Simulation summary

lutetium oxybromide (LuOBr) (P4/nmm, tetragonal)
functional: r²SCAN+D3(BJ)-ATM
theoretical band gap: 4.83 eV

Sc3Pd2Ga (P4/mmm, tetragonal)
functional: r2SCAN meta-GGA
theoretical band gap: 0.00 eV

LuCu4Ga (Cmmm)
functional: HSE06 hybrid DFT
theoretical band gap: 0.00 eV

TaPd2 (Cmcm, orthorhombic)
functional: HISS
remark: doubtful
theoretical band gap: 0.00 eV

Ca2AsF (Pmmn, orthorhombic), on the lattice of Ca2PF
functional: HSE06 hybrid DFT
theoretical band gap: 1.69 eV

InAlP2 (R3m)
functional: r2SCAN meta-GGA
theoretical band gap: 1.58 eV
lab value: Al0.5In0.5P (alloy, F-43m): smallest direct gap 2.69 eV (film, 5 K)

Hf3Zn (Pm-3m, cubic)
functional: SG4
theoretical band gap: 0.00 eV

ordered Mg0.25Hg0.75Se0.75Te0.25 (Pmm2, orthorhombic)
functional: TPSS
theoretical band gap: 0.00 eV